Calculated properties

At the PBEsol level, NbVSe₄ [No. 14] (spin-polarized, FM) shows a theoretical band gap of 0.0 eV. According to vdW-DF2, NbHfSrBaO₆ [No. 47] (remark: without LO-TO splitting) has a highest zone-center phonon frequency of 703 cm-1. According to HSE06@PBE, gallia [No. 148] (using the Al₂O₃ cell parameters) has a theoretical band gap of 5.7 eV. Measurements on unstrained Ga2O3 (C2/m) find a band gap of 4.9 eV (direct). At the HSE06@PBE level, hafnium dioxide [No. 137] shows a theoretical band gap of 6.5 eV. Experiment gives HfO2 (monoclinic, P21/c) a band gap of 5.7 eV. At the PBE+D3(BJ) level, Sb2Te3 [R-3m] (+3% biaxial strain in the (0001) plane, other dimensions held) (remark: without LO-TO splitting) shows a highest zone-center phonon frequency of 157 cm-1. Experiment gives unstrained Sb2Te3 (rhombohedral, R-3m) a highest zone-centre phonon of 165 cm⁻¹ (Raman spectroscopy). According to r2SCAN, Na4FeO3 [Cc] (spins ferromagnetic) has a volume of 15 Å³/atom. When Na4FeO3 (Cc) is measured, the volume is 14.99 Å³/atom (diffraction). According to PBE, Zn₉CrMg₄ [No. 12] has a largest spin moment on one atom of 2.440 μB. At the PET-OMat-S (machine-learned potential) level, Nb3AlN4 [P-6m2] shows a formation energy of -1.0 eV/atom.